TaNi2TeSe in Pnma; r2SCAN+rVV10; formation energy -0.5 eV/atom
C15b Laves phase MgCu4Sn; r2SCAN; root-mean-square band velocity at EF 8.34 10⁵ m/s; plasma frequency along the a axis 4.27 eV; b-axis plasma energy ħω_p 4.27 eV; c-axis plasma frequency 4.27 eV
Cu2ZnO4 in I41/amd; perturbation theory (r2SCAN+U); high-frequency dielectric constant used as input to AMSET 7.3
(10-12) MgHfO2 surface in P63/mmc; PBEsol; surface energy per unit area 1.4 J/m^2
Si4B30As4P in P-1; HSE06; computed Eg^dir 3.64 eV
(1 0 2) CdZnAs4 surface in Pc; r2SCAN; surface energy per unit area 0.5 J/m^2
Sc2TeSe2 in Immm, temperature: 300; HSE06; largest principal value of the lattice thermal conductivity tensor at room temperature (HSE06, phonon BTE) 6.80 W m⁻¹ K⁻¹; orientation-averaged phonon thermal conductivity at room temperature excluding phonon-isotope scattering (BTE with the HSE06 hybrid functional) 5.86 W m⁻¹ K⁻¹; fraction of the scattering of heat-carrying phonons arising from four-phonon (4ph) processes in an HSE06 Boltzmann transport calculation at room temperature 16.0 %; MFP below which phonons contribute 50% of κ_lat at room temperature (HSE06, BTE) 28.3 nm; BTE-calculated a-axis lattice thermal conductivity κL at room temperature at the HSE06 level 6.80 W m⁻¹ K⁻¹; lattice thermal conductivity along the b axis at room temperature from the Boltzmann transport equation with HSE06 6.63 W m⁻¹ K⁻¹
Ca2TiNbO6 in P21/c; r2SCAN+rVV10, from the Fermi surface; ⟨ωp⟩ 3.21 eV
(11-20) KLiBa2Ir2O9 surface in P63/mmc; r2SCAN; surface energy per unit area 0.6 J/m^2
Ca5SnBr4 in I4/m; G₀W₀@r2SCAN; band narrowing at EF from r2SCAN to G0W0 0.00 %; occupied bandwidth from G₀W₀ on top of r²SCAN 0.88 eV; G_0W_0(r²SCAN) QP spectral weight Z at the Fermi energy 0.64
Mg6NbO8 in Cmme; r2SCAN; compression modulus 164 GPa
In4S5 in C2/m; r2SCAN+rVV10; ρ_calc 5.12 g/cc; energy relative to the most stable decomposition products 67 meV per atom; atomisation energy per atom 3.56 eV/atom; electronic density of states at the Fermi level N(EF) 0.22 per eV per atom
MgZn4InAlO8 in Pm; r2SCAN; modulus of rigidity 55 GPa; Young's modulus 148 GPa
ScHf3Be4Ge4 in P-6m2; PBEsol; computed bandgap 0.0 eV
HfGe in Cmcm, spin-orbit: if heavy; Eliashberg theory (on r2SCAN's linear response, with PBEsol's spin-orbit correction); superconducting transition temperature from isotropic Eliashberg theory 0.0 K; Tc (anisotropic Eliashberg, r2SCAN, any SOC correction included) 0.0 K; λep 0.29; r2SCAN logarithmically averaged phonon energy ħω_log, with the spin-orbit coupling correction if any 13.4 meV; r2SCAN electronic specific heat coefficient γ, including any spin-orbit correction 1.58 mJ/(mol K²); λ⟨ω²⟩ (r2SCAN, with any SOC correction) 83 meV²
HfTi2O6 in P21/c, no spin; HSE06; computed Eg^dir 4.21 eV; ρ_calc 6.61 g/cc
RbPrZnS3 in Pnma; HSE06; maximum phonon frequency ω_max at Γ (HSE06, no NAC) 322 cm⁻¹; maximum IR mode intensity calculated with HSE06 403 km/mol per formula unit; total IR intensity per unit volume (HSE06) 11.89 km/mol per Å³; HSE06 IR intensity ratio I_max/ΣI 22 %
As2TeS2 in Pnn2; r2SCAN; modulus of rigidity 9 GPa; Young's modulus 21 GPa
Dy3NiAl3Ge2 in P-62m; r2SCAN (remark: 4f moments left out); magnetization M 0.0 μB/atom
Ca3Ti2O7 in Cmc21; HSEsol; computed bandgap 4.1 eV; vs experiment: band gap 3.94 eV (single crystal, 300 K, optical absorption)
TlNi3ScHf3Te8 in Pm; HSE06; BTE-calculated a-axis lattice thermal conductivity κL at room temperature at the HSE06 level 0.95 W m⁻¹ K⁻¹; lattice thermal conductivity along the b axis at room temperature from the Boltzmann transport equation with HSE06 1.90 W m⁻¹ K⁻¹; BTE-predicted c-direction phonon thermal conductivity κph at room temperature in HSE06 0.11 W m⁻¹ K⁻¹; MFP below which phonons contribute 50% of κ_lat at room temperature (HSE06, BTE) 9.7 nm; orientation-averaged phonon thermal conductivity at room temperature excluding phonon-isotope scattering (BTE with the HSE06 hybrid functional) 0.99 W m⁻¹ K⁻¹; fraction of the scattering of heat-carrying phonons arising from four-phonon (4ph) processes in an HSE06 Boltzmann transport calculation at room temperature 13.8 %
Cs2CdGeTe4 in C2; r2SCAN; electronic dielectric permittivity εel (r2SCAN meta-GGA) 5.66
Ba2Ge4Te3Se7 in R32; r2SCAN+rVV10; computed Eg^dir 0.54 eV
(11-26) beta-tellurium trioxide surface; r2SCAN; surface energy per unit area 1.3 J/m^2